DFT results

formula  symmetry  system  experiment  theory  result
monoclinic Cu2GeSe3  Cm  -  Cu2GeSe3 (Cc): volume = 21.48 Å³/atom (293 K, diffraction)  DFT-PBEsol  cell volume per atom 21.5 Å³/atom
tetragonal Zn2VSc  P4/mmm  spin-paired calculation  -  DFT-PBEsol  a 3.099 Å; c lattice constant 6.398 Å; theoretical density 6.124 g/cm3; average nearest-neighbor distance ⟨dNN⟩ 2.669 Å
AlCl3  C2/m  +1.2% biaxial strain in the (001) plane  -  DFT (LDA)  calculated energy band gap 4.89 eV
RuCoSi4  R-3m  at 4.5 GPa  -  DFT-PBEsol  calculated energy band gap 0.00 eV
Ga2PAs  P-4m2  +0.5% biaxial strain in the (100) plane  unstrained Ga2PAs (alloy, F-43m): band gap = 2.0 eV (300 K)  HSE06@PBE  calculated energy band gap 1.86 eV
MnFe3Co4  Cm  +1.6% biaxial strain in the (001) plane  -  DFT-PBEsol  cell volume per atom 11.2 Å³/atom
BeGeBi2  P3m1  -  -  hybrid DFT (HSE06)  calculated energy band gap 0.00 eV
HfTi3C4  C2/m  -  -  PET-OMat-S (machine-learned potential)  Voigt–Reuss–Hill shear modulus 155.5 GPa; Hill-averaged Young's modulus 384.0 GPa; Poisson's ratio (Hill) 0.235; longitudinal acoustic velocity (polycrystalline average) 7.954 km/s; transverse wave speed cT in a polycrystalline solid 4.682 km/s; θD from the mean sound velocity 698.2 K